Computed values

According to r2SCAN, Mn3WO6 [R-3] has a theoretical density of 6.31 g/cm3, a decomposition energy (negative if stable) of 29 meV atom⁻¹ and a cohesive energy of 5.59 eV per atom.
At the r2SCANh level, cassiterite (stannic oxide) shows an atomic volume of 11.9 Å3/atom. Experiment gives it a volume of 11.92 Å³/atom (diffraction).
At the r2SCAN level, HgSnAs2 [I-42d] (remark: without scattering by electrons) shows a lattice contribution to the thermal conductivity along a at room temperature (Boltzmann transport, r2SCAN functional) of 1.03 W/(m·K), a phonon thermal conductivity along b at room temperature from r²SCAN Boltzmann transport calculations of 1.03 W/(m·K), a lattice thermal conductivity along the c axis at room temperature (BTE, r2SCAN) of 1.11 W/(m·K), a Tr(κL)/3 of the isotopically pure material at room temperature (BTE, r2SCAN functional) of 1.06 W/(m·K) and a LTC in the direction of easiest heat flow at room temperature from the phonon Boltzmann equation at the r2SCAN level of 1.11 W/(m·K).
According to HSE06, PbHg2O4 [C2/m] has a net magnetization of 0.00 μB per atom.
According to r2SCAN, SnTe5 (10-2) [P2/m] has a vacuum work function of 4.74 eV.
At the AMSET without the carriers' screening of phonons (r2SCAN's bands fitted to HSE06's, with spin-orbit coupling) level, MgZn2Te3 [Cc] shows an n-type Seebeck coefficient S (10¹⁹ cm⁻³, 900 K, AMSET) of -212 μV K⁻¹, a polar optical phonon scattering rate of electrons in the pure crystal at 900 K of 83.9 per ps and a ratio of POP to total scattering rate for electrons in the pristine crystal at T = 900 K of 92 %.
According to AMSET without the carriers' screening of phonons (r2SCAN's bands fitted to HSE06's, with spin-orbit coupling), CaRh2O4 [Pnma] has a ratio of POP to total scattering rate for electrons in the pristine crystal at T = 900 K of 93 %, a best-to-worst-axis S²σ ratio at 900 K from AMSET, at the electron concentration that maximizes the best-axis S²σ of 1.7, a maximum n-type power factor along the best axis at 900 K (AMSET) of 6.3 μW/(cm K²), an electron conductivity σn at 900 K (10¹⁹ electrons/cm³, AMSET) of 4 S/cm and a μe (n = 10¹⁹ cm⁻³, 900 K, AMSET) of 2 cm2/V·s.
According to at 0 K, r2SCAN, chalcopyrite-type ZGP has a largest clamped electro-optic coefficient of 3.02 pm/V, a clamped (n³r/ε)_max with ε along the field of 8.50 pm/V and a highest clamped EO figure of merit n³r of 103.7 pm/V.
According to r2SCAN+U, with PBEsol+U's ε∞, Li4FeSbO6 [C2] has a max. Gamma-point phonon frequency (incl. LO/TO splitting) of 691 cm⁻¹.
According to r2SCAN+U, crichtonite-type BaMn3Ti18O38 has a calculated electronic band gap of 0.48 eV.
At the Boltzmann equation in the hybrid HSE06 level, La2SnTe [C2/c] shows an average fractional linewidth Γ/ω at room temperature from the HSE06 phonon BTE of 0.45 %.
According to Boltzmann equation in r2SCAN, tetragonal platinum monosulfide has a relative coherence contribution to the lattice thermal conductivity at room temperature (BTE, r2SCAN) of 0.09 %, a r2SCAN Boltzmann-transport lattice thermal conductivity anisotropy (highest/lowest direction) at room temperature of 1.03, a smallest principal value of the lattice thermal conductivity tensor at room temperature from the Boltzmann transport equation with r²SCAN of 73.60 W/(m·K), an average phonon broadening relative to mode frequency at room temperature from the BTE with the r2SCAN functional of 0.21 % and an isotropic average of the lattice thermal conductivity at room temperature at the r2SCAN level of 75.1 W/(m·K).
According to r2SCAN+rVV10, ordered InSb0.5As0.5 (101) [I-42d] has a surface energy per unit area of 0.75 J/m2.
At the r2SCAN level, Y2Ge2O7 (yttrium pyrogermanate) [P-1] shows a maximum phonon frequency ω_max at the Gamma point (no NAC) of 859 cm⁻¹, a dS/dΩ of the strongest Raman line within 120–400 cm⁻¹ of 16.4 10⁻⁹ per cm and steradian, a Raman area ratio A_peak/A_total (strongest peak within 120–400 cm⁻¹ over full spectrum) of 4 % and a total Raman efficiency S_tot in the 120–400 cm⁻¹ window without LO lines of 178.0 10⁻⁹ per cm and steradian.
According to HSE06, β-zinc diphosphide has a largest eigenvalue of the κl tensor at room temperature (HSE06 + BTE) of 19.65 W/(m·K) and an increase in lattice thermal conductivity on isotopic purification at room temperature (HSE06) of 2.8 %.
According to r2SCAN+rVV10, NdMg5Sb4 [P-3m1] has a modulus of rigidity (G) of 21 GPa and a Young's modulus of elasticity of 55 GPa.
According to HSE06, LuP3O9 (lutetium metaphosphate) [Cc] has a calculated electronic band gap of 7.64 eV.
According to HSE06, Rb2AuI4 [Pbam] has a calculated smallest direct gap of 0.75 eV.
At the r2SCAN level, L12 ScGa3 shows a net magnetization of 0.00 μB per atom.
According to r2SCAN+U, MgNiSi2O6 [C2/c] has an E_form of -2.76 eV per atom.
At the r2SCAN+rVV10 level, RbHg2In4 [I4/mmm] shows an E_form of -0.07 eV per atom.
At the r2SCAN level, SrPtCd [Pnma] shows a theoretical density of 9.01 g/cm3, a decomposition energy (negative if stable) of -32 meV atom⁻¹, a cohesive energy of 3.60 eV per atom and a DOS(EF) of 0.34 per eV per atom.
According to phonons at Γ and the response to a field (r2SCAN+rVV10), ordered Mg0.5Zn0.5S [I-42d] (temperature: 600, bands: hse06, carriers: holes, doping: 19) has an AMSET input static dielectric constant ε0 of 7.3 and an effective polar phonon energy of 47 meV.
According to r2SCAN, SrMg2N2 (0001) [P-3m1] has a surface energy per unit area of 1.06 J/m2.
At the HSE06 level, LiCaAlN2 [P21/c] shows a calculated smallest direct gap of 4.04 eV.
According to an independent-particle absorption spectrum (r2SCAN, shifted to HSE06's gap), MgGaO(BO3) [Pnma] (gap: HSE06, wavelength: 589, thickness: 500) has a calculated absorption onset relative to the band gap of 0.15 eV, a refractive index n (λ = 589 nm) of 1.75 and a birefringence (λ = 589 nm) of 0.045.
According to HSE06, pseudocubic Si3P4 [P-43m] has a largest eigenvalue of the κl tensor at room temperature (HSE06 + BTE) of 38.56 W/(m·K).
According to r2SCAN, CaMoN3 (111) [C2/m] has an ionization energy of 4.63 eV.
At the r2SCAN+D4 level, Ge2Te3 [P-31m] shows a four-phonon contribution to the total scattering rate of heat-carrying phonons at room temperature (BTE, r2SCAN) of 5.6 % and a phonon mean free path at 50% cumulative lattice thermal conductivity at room temperature (BTE, r2SCAN) of 31.1 nm.
At the r2SCAN level, TbZrPt6 [Fm-3m] shows a phonon-limited resistivity at room temperature along the most conductive direction (r2SCAN) of 11.10 micro-ohm cm, a resistivity anisotropy ρ_max/ρ_min (r2SCAN) of 1.00, a Ziman resistivity ρe-ph at T = 77 K (r²SCAN) of 2.13 micro-ohm cm, a temperature coefficient of the phonon-limited resistivity at room temperature in r2SCAN of 0.348 % per K, an electron momentum relaxation time at room temperature (Drude model) of 25.3 fs and a ħω_p (r²SCAN) of 4.17 eV.
At the r2SCAN level, Ca8Ga8O19 [Cm] shows a lattice contribution to the thermal conductivity along a at room temperature (Boltzmann transport, r2SCAN functional) of 2.43 W/(m·K), a phonon thermal conductivity along b at room temperature from r²SCAN Boltzmann transport calculations of 2.13 W/(m·K), a lattice thermal conductivity along the c axis at room temperature (BTE, r2SCAN) of 2.46 W/(m·K), a phonon mean free path at 50% cumulative lattice thermal conductivity at room temperature (BTE, r2SCAN) of 22.1 nm, a Tr(κL)/3 of the isotopically pure material at room temperature (BTE, r2SCAN functional) of 2.35 W/(m·K) and a four-phonon contribution to the total scattering rate of heat-carrying phonons at room temperature (BTE, r2SCAN) of 15.5 %.
According to r2SCAN, Sc4SiN3 [P63/mmc] has an atomic volume of 13.2 Å3/atom.